Simulation summary

According to DFT-PBEsol, As2Ga2In3P3 in R3m, No. 160 has an elastic constant C44 of 30.23 GPa, a Poisson's ratio (Hill average) of 0.280, a Vickers hardness (empirical estimate) of 5.173 GPa, a longitudinal speed of sound in a polycrystal of 4.750 km/s, a transverse speed of sound in a polycrystal of 2.627 km/s and an elastic Debye temperature of 300.8 K. According to EAM (force field), AgCo in P-6m2, No. 187 has an elastic constant C44 of 37.50 GPa. At the EAM (force field) level, Co3Ni2Pt2 in I4/mmm, No. 139 shows an elastic constant C44 of 94.77 GPa and a Poisson's ratio (Hill average) of 0.364. According to SevenNet-0+D3(BJ) (machine-learned potential), Sc4ZrTi2O12 in R-3 has an elastic constant C44 of 106.4 GPa, a highest zone-centre vibration of the computed cell of 752.6 cm⁻¹ and an energy of mixing from Sc4Ti3O12 and Sc4Zr3O12 in the R-3 structure of -5.217 meV/atom. At the DFT-PBEsol level, AlAsGa2Sb2 in P3m1, No. 156 shows an elastic constant C44 of 28.70 GPa, a Poisson's ratio (Hill average) of 0.266, a Vickers hardness (empirical estimate) of 4.704 GPa, a longitudinal speed of sound in a polycrystal of 4.424 km/s, a transverse speed of sound in a polycrystal of 2.497 km/s and an elastic Debye temperature of 276.1 K. As measured, CNTiZr (alloy, Fm-3m) has a Poisson's ratio of 0.21 (sound velocity). At the SevenNet-0 (machine-learned potential) level, CNTiZr in P4mm, No. 99 shows an elastic constant C44 of 105.0 GPa and a Poisson's ratio (Hill average) of 0.271. At the PET-OMat-S (machine-learned potential) level, Hf5Zr2N7 in R-3m shows an elastic constant C44 of 166.4 GPa and a Poisson's ratio (Hill average) of 0.269. At the PET-OMAD-S+D3(BJ) (machine-learned potential) level, In2SeTe in R3m, No. 160 shows an elastic constant C44 of 11.65 GPa and a Poisson's ratio (Hill average) of 0.286. According to DFT (LDA), CdMg5Se6 in P3m1, No. 156 has an elastic constant C44 of 13.87 GPa. At the MACE-MPA-0 (machine-learned potential) level, CGeSn2 in R3m, No. 160 shows an elastic constant C44 of 23.21 GPa. At the PET-OMat-S (machine-learned potential) level, MoTe8Zr in P422, No. 89 shows an elastic constant C44 of 11.80 GPa, a Poisson's ratio (Hill average) of 0.209, a longitudinal speed of sound in a polycrystal of 2.806 km/s, a transverse speed of sound in a polycrystal of 1.702 km/s and an elastic Debye temperature of 179.2 K. At the PET-MAD-S 1.6 (machine-learned potential) level, Y2Ga4ScAlN8 in P3m1 shows an elastic constant C44 of 9.01 GPa and a highest zone-centre vibration of the computed cell of 770.5 cm⁻¹. At the PET-OMAD-S+D3(BJ) (machine-learned potential) level, Cl2INa3 in P-3m1, No. 164 shows an elastic constant C44 of 19.83 GPa, a Poisson's ratio (Hill average) of 0.256, a longitudinal speed of sound in a polycrystal of 3.886 km/s, a transverse speed of sound in a polycrystal of 2.225 km/s and an elastic Debye temperature of 255.3 K. According to DFT (r2SCAN), LaSi2NbO8 in I-4m2 has an elastic constant C44 of 56.07 GPa, a Poisson's ratio (Hill average) of 0.336, a longitudinal speed of sound in a polycrystal of 7.610 km/s, a transverse speed of sound in a polycrystal of 3.782 km/s and an elastic Debye temperature of 554.2 K. According to MEAM (force field), CoCu in P-6m2 has an elastic constant C44 of 52.05 GPa. At the MACE-MPA-0 (machine-learned potential) level, AlGaSe3 in R32, No. 155 shows an elastic constant C44 of 17.07 GPa, a Poisson's ratio (Hill average) of 0.345, a longitudinal speed of sound in a polycrystal of 4.354 km/s, a transverse speed of sound in a polycrystal of 2.118 km/s and an elastic Debye temperature of 254.6 K.